Simulation summary

Task: estimate the DFT (PBEsol) result for triclinic Cd6S2Te3Se (P1) (remark: without LO-TO splitting).
Answer: ω_max(Γ) 267 cm-1

Task: estimate the DFT-LDA result for tetragonal Zr4TiZn intermetallic (P4/mmm).
Answer: mean density of states in a window of roughly ±0.2 eV centred on E_F 1.096 states/eV per atom

Q: What does DFT (PBEsol) give for orthorhombic ordered Ca0.75Sr0.25O (Cmmm)?
A: The directional harmonic mean hole mass ⟨1/m_h*⟩⁻¹ is 0.818 m0, the arithmetic mean of the Voigt and Reuss shear moduli is 72.73 GPa, the E_VRH is 178.4 GPa, the polycrystalline Poisson's ratio ν (Hill average) is 0.227 and the longitudinal sound speed in the polycrystalline material is 7.261 km/s.

Q: What does PET-MAD-S 1.6 (machine-learned potential) give for Ag4AuSn (C2) (-2.4% uniaxial strain along [001])?
A: The average volume per atom is 18.2 Å³/atom.

Task: estimate the r2SCAN0+SOC result for Bi2SeSTe (Cm).
Answer: calculated E_g 1.13 eV

Task: estimate the r2SCAN+rVV10 result for tetragonal ordered Rb0.5K0.5NbO3 (I4mm).
Answer: calculated E_g 1.97 eV

Q: What does MS2 give for cubic cesium sodium thallium fluoride Cs2NaTlF6 (Fm-3m)?
A: The average volume per atom is 18.3 Å³/atom.

Task: estimate the DFT (PBEsol) result for gamma-TaNO (biaxially strained by +2.4% in the (100) plane, cell otherwise fixed).
Answer: min. optical phonon freq. at Γ (imag. as negative) 53.53 cm-1, average high-frequency dielectric constant 7.549 and static refractive index n(0) averaged over directions 2.748

Task: estimate the hybrid DFT (HSE06) result for trigonal InSiO3 (P-31m).
Answer: bulk modulus K 134 GPa

Q: What does LDA (VWN) give for chalcopyrite BeSiN2?
A: The calculated direct gap E_g,dir is 3.490 eV.

Task: estimate the HSE06+D3(BJ) result for 1T-HfSe2 (P-3m1) (-1% [11-20] uniaxial strain).
Answer: calculated direct gap E_g,dir 2.131 eV
As measured, unstrained HfSe2 (1T, P-3m1) has a smallest direct gap of 2.02 eV (reflectivity).

Q: What does vdW-DF-cx give for tetragonal ordered BeSn0.5Si0.5As2 (I-4)?
A: The average volume per atom is 20.7 Å³/atom.

Task: estimate the hybrid DFT (HSE06) result for orthorhombic Zr3Co6Al2In intermetallic (Immm) (remark: doubtful).
Answer: average volume per atom 15.6 Å³/atom

Task: estimate the DFT (r2SCAN) result for rhombohedral barium lanthanum bismuth oxide Ba2LaBiO6 (R-3).
Answer: ΔE_f -2.60 eV per atom

Task: estimate the PET-MAD-S 1.6+D3(BJ) (machine-learned potential) result for SbNbO4 (Cmc21) (remark: without LO-TO splitting).
Answer: ω_max(Γ) 868 cm-1

Task: estimate the DFT (PBEsol) result for AuCu6Si (P-6m2).
Answer: arithmetic mean of the Voigt and Reuss shear moduli 51.36 GPa, E_VRH 139.9 GPa, elastic tensor component C11 245.2 GPa, elastic tensor component C12 145.4 GPa, elastic tensor component C13 118.3 GPa and elastic tensor component C33 263.4 GPa